Simulation summary

At the DFT-PBE level, SrSn<sub>6</sub>N<sub>8</sub> (space group Imm2) shows a calculated energy band gap of 1.6 eV.
According to DFT (LDA), LiZnPS<sub>4</sub> (space group I-4) has a calculated smallest valence-to-conduction band gap at the same k-point of 2.905 eV.
According to DFT-PBE, Cu<sub>2</sub>CdSnO<sub>4</sub> (space group C2/m) (+2% biaxial strain in the (001) plane, other dimensions held) has a calculated energy band gap of 0.0 eV.
At the DFT-HSE06 level, Al<sub>2</sub>NP (space group P3m1) (+2.4% biaxial strain in the (0001) plane, other dimensions held) shows a calculated energy band gap of 0.3 eV.
Experimentally, unstrained SnO2 (P42/mnm) has a volume of 11.91 Å³/atom (diffraction). At the revPBE level, rutile SnO<sub>2</sub> (space group P4<sub>2</sub>/mnm) (+1.5% uniaxial strain along [001]) shows a cell volume per atom of 13 Å³/atom.
According to PET-MAD-S 1.6 (machine-learned potential), D022 TiAl<sub>3</sub> (space group I4/mmm) has a cell volume per atom of 16 Å³/atom.
At the SCAN level, VSnS4 (space group Cmmm) (at 3 GPa) shows a net spin moment of 0.2 Bohr magnetons per atom.
At the DFT-r2SCAN level, Y2Sc2InGa2N7 (space group Imm2) (-1% biaxial strain in the (010) plane) shows an orientationally averaged effective hole mass (harmonic average) of 0.511 m_0, a ΔE vs. the undeformed cell of 3.047 meV atom⁻¹ and an average in-plane stress (tensile positive) of -4.178 GPa.
At the DFT-PBE level, Sr2SnTiO6 (space group P4mm) (on the lattice of Ba2SnTiO6) shows an average high-frequency dielectric constant of 4.751, a zero-frequency electronic refractive index (directional average) of 2.180 and a birefringence (n<sub>e</sub> − n<sub>o</sub>) of -0.079.
According to DFT-HSE06, a nanosheet of InGaNb<sub>2</sub>S<sub>4</sub>Se<sub>4</sub> has a calculated energy band gap of 0.7 eV.
At the DFT-PBEsol level, SnZn<sub>2</sub>S<sub>3</sub> (space group P3m1) shows a conduction-band effective mass of 0.61 m_0.
At the DFT-r2SCAN level, Na3AuH4O4 (space group Cm) (remark: doubtful: it includes the strain energy of another functional's geometry) shows an enthalpy of formation of -1.1 eV atom⁻¹.